Calculated properties

SCAN run on dhcp Al finished: volume = 16.2 Å³ per atom; vs measured: Al (Fm-3m): volume 16.41 Å³/atom (diffraction)
DFT-PBEsol run on Li2MgTl in Fm-3m, cubic finished: volume = 18.5 Å³ per atom; vs measured: volume 19.68 Å³/atom (diffraction)
DFT-PBEsol run on InGaSe2 in I4/mcm finished: volume = 24.5 Å³ per atom
AM05 run on 3C-SiC finished: volume = 10.3 Å³ per atom; vs measured: volume 10.35 Å³/atom (diffraction)
DFT-PBEsol run on CuGaS2 in P4/mmm, tetragonal finished: volume = 15.4 Å³ per atom; vs measured: CuGaS2 (I-42d): volume 18.75 Å³/atom (diffraction)
DFT-PBEsol run on L10 PdNi in P4/mmm finished: volume = 12.6 Å³ per atom
PET-MAD-S 1.6 (machine-learned potential) run on RePtS2Te2 in Imm2, orthorhombic finished: volume = 23.9 Å³ per atom
DFT (LDA) run on ScRuP in P-62m, hexagonal finished: volume = 14.4 Å³ per atom
MACE-MPA-0+D3(BJ) (machine-learned potential) run on zinc-blende CdO finished: volume = 16.7 Å³ per atom; vs measured: CdO (Fm-3m): volume 12.94 Å³/atom (diffraction)
PET-OMat-S (machine-learned potential) run on Cu3TaSe4 in P-43m finished: volume = 23.3 Å³ per atom
DFT-PBE run on SiGeO4 in P21, monoclinic finished: volume = 16.1 Å³ per atom
MACE-MPA-0 (machine-learned potential) run on 4H-Ge in P63/mmc, hexagonal finished: volume = 23.5 Å³ per atom; vs measured: Ge (Fd-3m): volume 22.64 Å³/atom (298 K, diffraction)
PBE+D3(BJ) run on SnGe2S3Se3 in P31m, trigonal finished: volume = 22.0 Å³ per atom
PBE+D3(BJ) run on BiSbSe3 in R3m finished: volume = 27.1 Å³ per atom
DFT-PBE run on NaSi2N3 in Cmc21, orthorhombic finished: volume = 10.8 Å³ per atom; vs measured: volume 10.59 Å³/atom (293 K, diffraction)
MACE-MPA-0 (machine-learned potential) run on Al5PAs4 in R3m, rhombohedral finished: volume = 22.8 Å³ per atom
DFT-PBEsol run on Ta4VC5 in Immm, orthorhombic finished: volume = 10.6 Å³ per atom
DFT-PBEsol run on BaZrO3 in I4/mcm, tetragonal finished: volume = 14.6 Å³ per atom; vs measured: BaZrO3 (Pm-3m): volume 14.73 Å³/atom (diffraction)
DFT-PBE run on Mg6SbAs3 in Cm finished: volume = 23.0 Å³ per atom
DFT-PBEsol run on BaSrIrO4 in I4mm finished: volume = 14.3 Å³ per atom
DFT-PBE run on Zr3VO8 in Immm, orthorhombic finished: volume = 12.3 Å³ per atom
SevenNet-0 (machine-learned potential) run on YGaAlN3 in Cm, monoclinic finished: volume = 13.1 Å³ per atom
PET-MAD-S 1.6+D3(BJ) (machine-learned potential) run on AlGaPAs in I212121, orthorhombic finished: volume = 21.3 Å³ per atom
PET-OMat-S (machine-learned potential) run on GaBNAs in P3m1, trigonal finished: volume = 13.2 Å³ per atom